DFT results

Compound	Symmetry	System	Theory	Remark	Result	measured
rock-salt ZrC	Fm-3m	+3% uniaxial strain along [001]	RPBE	-	density of states within about 0.2 eV of the Fermi level 0.155 states/eV per atom; mean Fermi velocity 5.506 10⁵ m/s; energy relative to the unstrained cell 13.48 meV/atom; uniaxial stress, positive in tension 10.54 GPa	-
trigonal AuGaTe₂	P3m1	-2% biaxial strain in the (0001) plane	DFT-LDA	-	lattice constant a 4.304 Å; lattice constant c 7.183 Å; density 7.520 g/cm³; mean distance to the nearest neighbour 2.617 Å; shortest distance from Te to its first shell of neighbours 2.576 Å; longest distance from Te to its first shell of neighbours 2.712 Å	-
hexagonal FeRhGe	P6̄2m	+6.75% shear strain between [11-20] and [1-100]	PET-OMat-S (machine-learned potential)	-	energy relative to the unstrained cell 9.196 meV/atom; shear stress 3.017 GPa	-
tetragonal Cu₂FeSnSe₄	I4̄2m	-0.5% uniaxial strain along [110]	DFT (PBEsol)	-	magnetic moment 0.45 μB/atom	-
trigonal TiSn₄S₈Se₂	P3m1	-	rev-vdW-DF2	-	density 4.531 g/cm³; mean distance to the nearest neighbour 2.584 Å; lattice constant a 3.671 Å; lattice constant c 29.43 Å; mean distance from the Ti site to its 6 nearest neighbours 2.488 Å	-
trigonal SiGe	P3m1	-	GFN1-xTB (tight binding)	-	lowest optical phonon at the zone centre (negative if imaginary) 56.98 cm⁻¹	-
cubic K₂SeBr₆	Fm3̄m	-	GLLB-SC	doubtful	hole mass (harmonic mean over directions) 1.875 m_e	-
orthorhombic GaIn₃Sb₄	Amm2	-	PET-OMat-S (machine-learned potential)	-	formation energy -0.11 eV/atom	-
TiNbSi2	R-3m	-	DFT (PBEsol)	-	density 5.036 g/cm³; mean distance to the nearest neighbour 2.522 Å; lattice constant a 3.563 Å; lattice constant c 17.72 Å; mean distance from the Nb site to its 6 nearest neighbours 2.552 Å	-
tetragonal Pb₂ZrTiO₆	I4/m	+1.6% biaxial strain in the (001) plane	DFT (PBEsol)	-	lattice constant a 5.745 Å; lattice constant c 8.025 Å; density 8.143 g/cm³; mean distance to the nearest neighbour 2.118 Å; shortest distance from Zr to its first shell of neighbours 2.071 Å; longest distance from Zr to its first shell of neighbours 2.111 Å	-
rhombohedral In₂CTe	R3m	+1% biaxial strain in the (0001) plane	DFT (PBEsol)	-	energy relative to the unstrained cell 1.660 meV/atom; mean in-plane stress, positive in tension 1.333 GPa	-
GeGaSbTe₄	-	2D sheet	DFT (PBE)	-	density of states at the Fermi level 0.454 states/eV per atom	-
cubic TaNbW₄	F4̄3m	-	DFT (PBEsol)	-	formation energy 0.10 eV/atom	-
L10 FeNi	-	+2% biaxial strain in the (001) plane, other dimensions held	EAM (force field)	without LO-TO splitting	highest zone-center phonon 430 cm-1	-
tetragonal LaLuSc₂O₆	I4̄2m	-	DFT (PBEsol)	doubtful	hole mass (harmonic mean over directions) 1.019 m_e	-
K2NiF4-type Sr₂RuO₄	-	-0.8% biaxial strain in the (001) plane	revPBE	-	calculated band gap 0.00 eV	-
monoclinic Na₄RuPtSb₄	C2/m	+2.25% uniaxial strain along [010], other dimensions held	MACE-MPA-0 (machine-learned potential)	-	energy relative to the unstrained cell 1.812 meV/atom; uniaxial stress, positive in tension 0.947 GPa	-
orthorhombic CoCuGa₂	Pmn2₁	-	DFT (PBE)	-	density of states within about 0.2 eV of the Fermi level 0.514 states/eV per atom	-
cubic PbGe	F4̄3m	-	AM05	-	volume 31.7 Å³/atom	-
tetragonal YPO₄	-	on the lattice of LuPO4	HSE06@PBE	-	calculated smallest direct gap 8.386 eV	unstrained YPO4 (I41/amd): optical gap = 8.55 eV (powder, 7 K, exciton peak in VUV luminescence excitation spectrum)
orthorhombic PC₂N	P222₁	-	rSCAN	-	density of states within about 0.2 eV of the Fermi level 0.047 states/eV per atom	-
orthorhombic SnGe₃O₈	Cmmm	-3% uniaxial strain along [001]	DFT (PBE)	without LO-TO splitting	highest zone-center phonon 778 cm-1	-
Pd4GeSi3	Pmc21	-	SevenNet-0 (machine-learned potential)	doubtful: it relaxed to a cell whose proportions differ from the given one's by over 8%	lowest optical phonon at the zone centre (negative if imaginary) 43.38 cm⁻¹	-
monoclinic ScInYGaN₄	P2/m	-	WC	doubtful: the gap is so narrow that the bands may be crossed or inverted	calculated band gap 0.11 eV	-